| formula | space group | system | theory | remark | result | experimental value |
|---|---|---|---|---|---|---|
| TiCl2 | Fmm2 | sheet, 3 layers | rev-vdW-DF2 | - | calculated lowest direct band-gap energy E_dir 1.070 eV | - |
| HfZrTi6Mn4 | #139 | - | PET-OMat-S (machine-learned potential) | - | formation energy from the elements -0.17 eV atom⁻¹ | - |
| Te3As4 | #166 | P_As (3-fold site), 1 out of 16 | SOGGA | doubtful: it includes the strain energy of another functional's geometry | ΔE_sub 0.35 eV | - |
| Na3POS3 | Cmc21 | neutral O interstitial, 32-atom cell, from the pure elements | r2SCAN | - | E_form -0.94 eV | - |
| Y2ZrPd9 | P4/mmm | neutral Pd vacancy (site 2 of 4), 24-atom cell, from the pure elements | r²SCAN+SOC | doubtful: it includes the strain energy of another functional's geometry | E_form 1.58 eV | - |
| NbIr | - | slab model of the (101) surface, t ≈ 9 Å, outermost Nb atoms replaced with Ta | MGGAC | - | workfunction 4.84 eV | - |
| In3SeF7 | P3m1 | sheet, 2 layers | HISS | doubtful | electron affinity χ 3.90 eV | - |
| MnCr3Co4Ge4 | #12 | - | PBEsol | - | magnetic moment 0.80 Bohr magnetons per atom | - |
| digallium triselenide | #12 | - | PET-MAD-S 1.6+D3(BJ) (machine-learned potential) | - | atomic volume 24.8 Å^3/atom | Ga2Se3 (Cc): volume 24.56 Å³/atom (diffraction) |
| ZrNbN | #129 | (100) surface plane, 6.6 Å thick layer | HSE06 | doubtful: it includes the strain energy of another functional's geometry | specific surface energy 2.50 J/m2 | - |
| RbScGeBr6 | #149 | (11-20) surface plane, 10.5 Å thick layer | HSE06 | - | calculated energy band gap 3.79 eV | - |
| Cr2CoGe | #216 | - | PBEsol | doubtful | atomic volume 11.5 Å^3/atom | - |
| HfCo2Al5 | #139 | Mn_Co, 1 out of 8 | HSE06 | doubtful: the cell isn't fully relaxed | ΔE_sub 0.22 eV | - |
| Nb3Se4 | #176 | (0001) surface plane, 3.4 Å thick layer | r2SCAN | - | density of electronic states g(E) within roughly 0.2 eV on either side of the Fermi level 0.818 states/eV per atom | - |
| ScMnGe | P4/nmm | (001) surface, 13.4 Å film | PBEsol | - | workfunction 3.23 eV | - |
| Sn2S3Se | #8 | 2D slab, 1L | rev-vdW-DF2 | - | calculated energy band gap 1.00 eV | - |
| Pd2Ag7 | P-62m | - | PBEsol | - | density of electronic states g(E) within roughly 0.4 eV on either side of the Fermi level 0.313 states/eV per atom | - |
| TaAu5 | #38 | - | PBEsol | - | bulk modulus K 187 GPa | - |
| TaNi5 | #10 | - | PBEsol | - | density of electronic states g(E) within roughly 0.4 eV on either side of the Fermi level 0.900 states/eV per atom; polycrystalline shear modulus in the Voigt-Reuss-Hill approximation 101.8 GPa; VRH Young's modulus 267.1 GPa; Poisson's ratio (Voigt–Reuss–Hill average) 0.312; longitudinal sound speed in the polycrystalline material 5.689 km s⁻¹; transverse wave speed c_T in a polycrystalline solid 2.972 km s⁻¹ | - |
| CoNiCu3 | - | slab model of the (11-20) surface, t ≈ 7 Å, outermost Co atoms replaced with Ru | r2SCAN | doubtful | workfunction 4.40 eV | - |
| MgLu2Ni9 | #160 | - | vdW-DF-cx | - | density of electronic states g(E) within roughly 0.4 eV on either side of the Fermi level 1.072 states/eV per atom; electron spin polarization in an energy window around E_F -2.16 %; largest single-site spin moment (m_max) 0.030 μB | - |
| Al6C3N2 | #166 | Ga_Al (next to 3 C), 1 out of 24 | r2SCAN | - | unit-cell edge length a 3.257 Å; c-axis lattice parameter 40.34 Å; average nearest-neighbor distance at the 3-coordinate dopant site 1.933 Å; ΔV/V (per-atom volumes) 0.240 % | - |
| ZrTiNb2Ni4Si8 | #107 | - | SevenNet-l3i5 (machine-learned potential) | - | transverse wave speed c_T in a polycrystalline solid 3.518 km s⁻¹; elastic-constant Debye temperature T_D 486.2 K | - |
| Ta16AlGa | #12 | - | PET-MAD-S 1.6 (machine-learned potential) | - | polycrystalline shear modulus in the Voigt-Reuss-Hill approximation 37.24 GPa; VRH Young's modulus 103.3 GPa; ω_max(Γ) of the simulation cell 312.3 cm⁻¹; mixing enthalpy with respect to I4/mmm Ta8Al and I4/mmm Ta8Ga 1.665 meV atom⁻¹; Poisson's ratio (Voigt–Reuss–Hill average) 0.387; longitudinal sound speed in the polycrystalline material 3.604 km s⁻¹ | - |
| FeCoSi | - | slab model of the (010) surface, t ≈ 7 Å, outermost Co atoms replaced with Zr | PBEsol | - | density of electronic states g(E) within roughly 0.2 eV on either side of the Fermi level 0.941 states/eV per atom; electron spin polarization in an energy window around E_F -24.85 %; largest single-site spin moment (m_max) 1.842 μB | - |
| Y3AlO6 | #36 | Cd_Al, 1 out of 4 | r2SCAN | - | ΔE_sub 7.47 eV | - |
| Sc4RhPd2Au | #166 | (10-10) surface plane, 4.0 Å thick layer | PBEsol | - | workfunction 3.30 eV | - |
| Nb2IrSi2 | #12 | neutral V_Ir, 30-atom cell, chemical potentials of the pure elements | SG4 | doubtful: it includes the strain energy of another functional's geometry | E_form 1.78 eV | - |
| Ca2Pd4Ge3Si | C222 | La substituting for Ca, 1 in 6 | HSE06 | - | ΔE_sub -1.18 eV | - |
| TaW2Mo2Si10 | #139 | - | SevenNet-0 (machine-learned potential) | - | stiffness matrix element C44 55.69 GPa; Poisson's ratio (Voigt–Reuss–Hill average) 0.356 | - |
| CaY2In9 | #123 | - | r²SCAN-L | - | density of electronic states g(E) within roughly 0.4 eV on either side of the Fermi level 0.464 states/eV per atom | - |
| In3PAs2 | #44 | - | PET-MAD-S 1.6 (machine-learned potential) | - | atomic volume 27.5 Å^3/atom | - |